Simulation summary

the cesium thallium silver bromide CsTlAg2Br4 [I222] was studied in HSE, where its volume equals 38.5 A^3/atom.
Y3ScO6 [R-3] (at 16 GPa) was studied in HSE, where its computed band gap Eg equals 6.70 eV.
intermetallic NbSn2 [Fddd] was studied in r²SCAN, where its θD from the mean sound velocity equals 293.2 K.
Mn [P6_3/mmc] (at p = 5 GPa) was studied in GGA-PBEsol, where its volume equals 10.3 A^3/atom. In the lab, Mn (I-43m) at ambient pressure shows a volume of 12.21 Å³/atom (298 K, diffraction).
Within GGA-PBEsol, alpha-NbO2 [I4_1/a] (at p = 1.5 GPa) is found to have a volume of 11.5 A^3/atom. When NbO2 (I41/a) at ambient pressure is measured, the volume is 11.69 Å³/atom (diffraction).
Within vdW-DF, intermetallic SrHg2InBi [C2/m] (+2% (010) biaxial strain) is found to have an electronic DOS in a window of about ±0.2 eV centered on the Fermi energy of 0.266 states/eV per atom and a ⟨σ∥⟩ (tension positive) of 0.605 GPa.
Within WC, intermetallic ScHfBi [P4/nmm] is found to have a wavenumber of the lowest-lying optical phonon at the Brillouin zone centre (negative if imaginary) of 59.78 cm^-1.
ordered Hf1.5Ti0.5BiAs [P-3m1] (P-3m1 configuration, 50% heteroatomic pairs) was studied in r²SCAN, where its calculated density equals 10.96 g/cm3, its average nearest-neighbor distance equals 2.708 angstrom, its lattice parameter along the a axis equals 3.903 angstrom and its unit-cell parameter c equals 26.44 angstrom.
intermetallic Ta3Nb2Fe [Cmmm] (without spin polarization) was studied in HSE (remark: doubtful: it includes the strain energy of another functional's geometry), where its ΔE relative to the FM-initialized calculation equals 555.6 meV per Fe atom.
Within WC, CuAu I is found to have an electronic DOS in a window of about ±0.2 eV centered on the Fermi energy of 0.304 states/eV per atom.
Within HSE, the chromium cobalt telluride CrCo2Te4 [C2/m] (in the CrRh2Te4 lattice) is found to have a magnetization M of 0.64 μB/atom.
VCaRbI2Cl4 [C2] (ferromagnetic (010) planes stacked antiferromagnetically) was studied in r²SCAN, where its largest local magnetic moment (spin contribution) equals 1.885 μ_B.